First-principles data

1. SrCr2NiF8 in Cmmm: MACE-MPA-0 (machine-learned potential) (remark: without LO-TO splitting) top optical phonon 475 cm-1
2. Y4N2STe2 in C2/m: PBEsol mean electron mass 0.55 m_e
3. ZrHf4Co in P4/mmm, +2.4% uniaxial strain along [001]: r²SCAN mean transverse strain -0.824 %
4. Ba2Sr2Zn in I4/mmm, +0.75% uniaxial strain along [100]: PET-MAD-S 1.6 (machine-learned potential) volume 48 Å³/atom
5. AgGaSe2 in Pmn2_1: PBEsol volume 25 Å³/atom; vs experiment: AgGaSe2 (I-42d): volume = 24.42 Å³/atom (diffraction)
6. AlSH in P1: rev-vdW-DF2 volume 19 Å³/atom
7. TaIrCo4 in F-43m: MVS net moment 1.2 μB/atom
8. Hf2TiPd4P4 in Pm, -0.75% uniaxial strain along [001]: r²SCAN volume 16 Å³/atom
9. WMo2S6, isolated sheet, +4.5% biaxial strain in its plane: G0W0+BSE binding energy of the lowest direct exciton 0.432 eV
10. LaAuSbBi in Pmm2, -1% uniaxial strain along [001]: r²SCAN density of states within about 0.2 eV of the Fermi level 0.332 states/eV per atom, energy relative to the unstrained cell 0.293 meV/atom, uniaxial stress, positive in tension -0.332 GPa
11. Mg2Zn2S3Te in Pmmm: r²SCAN density of states within about 0.2 eV of the Fermi level 0.089 states/eV per atom
12. Hf3NbN in Pm-3m: PBEsol bulk modulus 177 GPa